## Si3B4O12 in P1
DFT-HSE06 results
calculated smallest direct gap: 8.01 eV

## InSbSe3 in C2/m
DFT-HSE06 results
calculated smallest direct gap: 1.42 eV
observed: InSbSe3 (Pnma): band gap = 0.92 eV (optical measurement)

## InZnGeN3 in C2221
r2SCAN+rVV10 results
calculated smallest direct gap: 1.07 eV

## Lu3GdO6 in Ia-3
DFT-HSE06 results
calculated smallest direct gap: 5.31 eV
calculated E_gap with SO coupling: 5.18 eV

## Zn2AgBO4 in I-42m
DFT-HSE06 results
calculated smallest direct gap: 3.11 eV

## lithium vanadium disulfide in P63mc
DFT-HSE06 results
calculated smallest direct gap: 1.49 eV

## Al3O3N in R-3m
DFT-HSE06 results
calculated smallest direct gap: 5.86 eV

## CoScH6 in R-3m
DFT-r2SCAN results
calculated smallest direct gap: 1.44 eV

## Hg3Sr3Sb4 in I-43d
r2SCANh results
calculated smallest direct gap: 0.82 eV
density: 7.58 g/cm^3
energy relative to competing phases: 29 meV atom⁻¹

## Al4Sb3As in P-43m
DFT-HSE06 results
calculated smallest direct gap: 1.57 eV

## Zn2MgAs2 in I41/acd
DFT-HSE06 results
calculated smallest direct gap: 1.36 eV

## beryllium selenate in P3121
r2SCAN+rVV10 results
calculated smallest direct gap: 4.97 eV

## silver metasilicate in P21/c
DFT-HSE06 results
calculated smallest direct gap: 2.12 eV

## Al8C5S2 in P-3m1
rev-vdW-DF2 results
calculated smallest direct gap: 1.70 eV

## V2TiO6 in P21
r2SCAN+U results
calculated smallest direct gap: 0.76 eV

## Sn4NaK3O6 in R3
DFT-HSE06 results
calculated smallest direct gap: 1.62 eV

## InSbS3 in P21/m
DFT-HSE06 results
calculated smallest direct gap: 2.34 eV

## fergusonite YNbO4 in C2/c
DFT-HSE06 results
calculated smallest direct gap: 5.38 eV
observed: optical gap = 4.3 eV (luminescence excitation spectrum)

## chromium(II) fluoride in P21/c
DFT-HSE06 results
calculated smallest direct gap: 4.02 eV
density: 3.72 g/cm^3
energy relative to competing phases: -48 meV atom⁻¹
observed: density = 3.79 g/cm³ (298 K)

## thortveitite-type Sc2Ge2O7 in C2/m
DFT-HSE06 results
calculated smallest direct gap: 6.37 eV

## ZnMgO2 in I41/amd
DFT-HSE06 results
calculated smallest direct gap: 4.89 eV
observed: ZnMgO2 (alloy, P63mc): band gap = 4.5 eV (film)

## Al4Mg3Ca3C4O4 in R-3m
DFT-HSE06 results
calculated smallest direct gap: 3.37 eV
density: 3.18 g/cm^3
energy relative to competing phases: 71 meV atom⁻¹

## ZnN2O2F4 in C2/m
DFT-HSE06 results
calculated smallest direct gap: 3.03 eV

## In2MgSiP4 in I-42m
DFT-HSE06 results
calculated smallest direct gap: 2.44 eV
calculated E_gap with SO coupling: 2.36 eV